SnBr4 (P21/c): calculated and measured properties

Density
- calculated, r²SCAN+rVV10: 4.11 g/cm³
- calculated, r²SCAN+D3(BJ): 4.005 g/cm³
- experiment: 3.7 g/cm³ (298 K)

Volume
- calculated, PET-OMAD-S+D3(BJ) (machine-learned potential): 32.41 Å³/atom
- calculated, rev-vdW-DF2: 35.94 Å³/atom
- calculated, r²SCAN+D3(BJ): 36.34 Å³/atom
- calculated, PET-MAD-S 1.6+D3(BJ) (machine-learned potential): 36.19 Å³/atom
- calculated, r²SCAN+rVV10: 35.46 Å³/atom
- experiment: 38.96 Å³/atom (diffraction)

Cohesive energy
- calculated, r²SCAN+rVV10: 2.62 eV/atom
- experiment: 2.28 eV per atom (heats of formation)

Formation energy
- calculated, r²SCAN+rVV10: -0.744 eV/atom
- experiment: -377.4 kJ/mol, or -0.7823 eV/atom (formation enthalpy, 298 K)
- experiment: -90.2 kcal/mol, or -0.782 eV/atom (formation enthalpy, 298 K)
- experiment: -386 kJ/mol, or -0.8 eV/atom (formation enthalpy, single crystal, solution calorimetry)
- experiment: -94.8 kcal/mol, or -0.822 eV/atom (formation enthalpy, 298 K)